Computed values

When Mg3ZnO4 in Cmmm is calculated with rigid-ion Morse (force field), the G_Hill is 103.6 GPa, the E_VRH is 259.1 GPa, the relative energy vs. the P3m1 polymorph is -128.2 meV/atom, the νH is 0.251, the longitudinal acoustic velocity (polycrystalline average) is 8.353 km/s and the polycrystalline shear wave velocity is 4.817 km/s.
When MnFe₂ in C2/m (-2.25% uniaxial strain along [100]) is calculated with DFT (PBEsol) (remark: doubtful), the calculated Eg is 0.0 eV.
When Al4PAs3 in Amm2 is calculated with DFT (PBEsol), the unit cell dimension a is 3.979 Å, the cell length b is 7.960 Å, the length of lattice vector c is 11.26 Å, the mass density is 3.388 g cm⁻³ and the mean nearest-neighbour (NN) spacing is 2.417 Å.
We ran optB88-vdW on LiSrZrNbO6 in F-43m and found that its enthalpy of formation is -3.2 eV per atom.
When ZrCl₄ in P2/c is calculated with optB88-vdW (remark: doubtful), the electron effective mass m* is 2.82 mₑ.
When MoW₄ in C2/m is calculated with DFT-LDA, the calculated Eg is 0.0 eV.
When cubic perovskite CaSnO3 in Pm-3m (at 4 GPa) is calculated with GW (G0W0 from PBE), the calculated Eg^dir is 4.862 eV.
When hcp Cu in P63/mmc (+3% uniaxial strain along [11-20], other dimensions held) is calculated with DFT (PBE), the lowest q = 0 optical phonon frequency ν_opt (minus sign if imaginary) is 101.2 cm-1.
We ran PBE+D2 on Al4TeSe2S in P3m1 (+0.75% biaxial strain in the (0001) plane) and found that its total energy per atom referenced to zero strain is 0.996 meV/atom and its average in-plane stress (tensile positive) is 0.837 GPa.
When CrSb2 in Pnnm (on the lattice of NiSb2) is calculated with DFT (PBEsol), the D(E) averaged from about 0.2 eV below to about 0.2 eV above EF is 0.617 states/eV per atom, the spin polarisation near the Fermi level is 20.20 % and the largest local spin magnetic moment μ_spin is 2.528 Bohr magnetons. Measurements on unstrained CrSb2 (orthorhombic marcasite, Pnnm) find an ordered moment of 1.9 μB (for Cr, neutron diffraction).
When 1T-SnSe₂ (+2.25% uniaxial strain along [11-20], other dimensions held) is calculated with PBE+D3(BJ), the lowest q = 0 optical phonon frequency ν_opt (minus sign if imaginary) is 121.0 cm-1.
We ran DFT (PBEsol) on PtS in P4₂/mmc (+1.5% biaxial strain in the (100) plane, other dimensions held) and found that its calculated Eg^dir is 0.238 eV. When PtS (tetragonal, B17, P42/mmc) is measured, the band gap is 0.64 eV (polycrystal, thermal gap, p-type).